HSE06 gives Ir7Hg in Fm-3m (on the lattice of Ir7In) a calculated energy gap of 0.00 eV.
OFR2 predicts that Sn3CdO4 in I4mm, #107 (at a pressure of 6 GPa) has a calculated energy gap of 0.35 eV.
HSE06 gives CdNi6Ta in P4/mmm, #123 (biaxially strained by -3% in the (001) plane, cell otherwise fixed) a calculated energy gap of 0.00 eV.
HLE17 predicts that CuSrSeF in P4/nmm, #129 (biaxially strained by -0.75% in the (001) plane) has a calculated energy gap of 2.32 eV. In experiments on CuSrSeF (P4/nmm), the band gap is 2.8 eV (film, UV-vis-NIR optical transmission).